[HSE06+D3] chalcopyrite AISe: calculated smallest valence-to-conduction band separation at the same k-point = 1.00 eV, calculated band-gap energy (incl. SOC) = 0.94 eV, volumetric mass density = 5.87 g/cm³, energy above the lowest-energy combination of other phases = -18 meV/atom [measured: band gap 1.2 eV (polycrystal, 295 K, optical transmittance), band gap 1.24 eV (chalcopyrite, direct), density 5.81 g/cm³ (chalcopyrite, X-ray)]
[r²SCAN] orthorhombic intermetallic La₂Pd₃Hg₅ (Ibam, #72), (101) slab: work function = 3.67 eV
[r²SCAN] Wadsley–Roth Nb₉O₂₁(PO₄) (I4̄, #82), (101) slab: surface energy γ = 0.93 J/m2
[r²SCAN] Hf2Ta4Rh5Ir2Sb7 (P1), (1-10) surface: surface energy γ = 1.71 J/m2